Crystal	Symmetry	System	lab value	Method	Remark	Result
delafossite CuGaO2	R-3m	-	-	B3LYP	the highest of several in any direction	ωLO(Γ) 740 cm-1
tetragonal pentaniobium trisilicide	No. 140	-	a = 10.01, c = 5.07 Å (β, tetragonal)	HSEsol	-	unit-cell edge length a 6.517 Å; cell parameter along the c axis 11.793 Å
beta-selenium tetrachloride	-	-	formation enthalpy = -188.3 kJ/mol (298 K)	r2SCANh	-	formation energy -0.41 eV/atom
monoclinic LuCd4O(BO3)3	No. 8	at the r2SCAN geometry	-	r2SCAN with spin-orbit coupling	-	calculated energy gap 2.64 eV
α-cadmium sulfate	-	-	formation enthalpy = -926.17 kJ/mol (298 K)	MACE-MPA-0 (a learned potential that was trained on PBE), at its own relaxed structure and not DFT's	-	formation energy -1.30 eV/atom
type-II clathrate Na3Si17	-	-	-	LDA	-	formation energy -0.03 eV/atom
pyrochlore La2Hf2O7	Fd-3m	-	highest zone-centre phonon = 755 cm⁻¹ (pyrochlore, powder, highest Raman-active mode, F2g, Raman spectroscopy)	MS2	without LO-TO splitting	highest phonon wavenumber at q = 0 (without LO–TO splitting) 764 cm-1
B2 ScRh	No. 221	-	volume = 16.45 Å³/atom (diffraction)	vdW-DF2	-	average volume per atom 17.9 Å³/atom
orthorhombic AgTe	No. 62	lattice parameters and atomic positions from r2SCAN+rVV10	band gap = 0.73 eV (orthorhombic)	r2SCAN0	-	calculated energy gap 1.59 eV
antifluorite magnesium silicide	-	at the r2SCAN geometry	band gap = 0.77 eV (cubic)	an optimally tuned hybrid	-	calculated energy gap 0.55 eV
cesium silver bismuth bromide double perovskite	-	-	-	RPBE	-	average volume per atom 41.1 Å³/atom
cubic perovskite TlMnCl3	Pm-3m	-	a = 5.025 Å (X-ray powder photographs)	vdW-DF-cx	-	unit-cell edge length a 4.942 Å
chalcopyrite silver aluminum selenide	No. 122	-	volume = 23.83 Å³/atom (diffraction)	HSE	-	average volume per atom 24.8 Å³/atom
body-centered cubic lithium	-	-	a = 3.49 Å (bcc)	r2SCAN0	-	unit-cell edge length a 3.487 Å
cubic triiron silicide	No. 225	-	saturation moment per atom = 1.2 μB (saturation magnetization)	revPBE+D3	-	net magnetization 1.21 μ_B/atom
cubic vanadium monoxide	-	-	formation enthalpy = -431.8 kJ/mol (face-centred cubic, 298 K)	revPBE	-	formation energy -1.54 eV/atom